When Mn3Fe3GaAs [P-4m2] is calculated with GGA-PBEsol, the calculated band gap is 0.0 eV.
We ran GGA-PBE on the niobium silver aluminum silicide Nb$_{4}$Ag$_{3}$Al$_{6}$Si$_{3}$ [#25] and found that its density of states within about 0.4 eV of the Fermi level is 0.420 states/eV per atom.
When ZrSnS4 [P2/m] is calculated with PET-MAD-S 1.6+D3(BJ) (machine-learned potential), the shear modulus (Hill average) is 21.66 GPa, the Young's modulus (Hill average) is 53.97 GPa and the Poisson's ratio (Hill average) is 0.246.
When B2CTe [R3m] is calculated with rSCAN, the density of states within about 0.4 eV of the Fermi level is 0.197 states/eV per atom.
We ran GGA-PBEsol on a neutral Ti vacancy (site 2 of 4) in Pb5HfTi4O15 [Cm] (25-atom cell, from the pure elements) and found that its defect formation energy is 11.6 eV.
We ran r2SCAN meta-GGA on wurtzite InP [P63mc] (remark: doubtful: it includes the strain energy of another functional's geometry) and found that its energy of formation is -0.4 eV per atom. When InP (F-43m) is measured, the formation enthalpy is -88.7 kJ/mol (298 K).
When rutile-type chromium dioxide is calculated with GGA-PBE, the volume is 10 Å³ per atom. Experimentally, CrO2 (P42/mnm) has a volume of 9.50 Å³/atom (diffraction).
When a (110)-oriented surface of intermetallic FeCu [#123] (d$_{slab}$ = 5.2 Å) is calculated with LDA (VWN), the net moment is 1.4 μB per atom.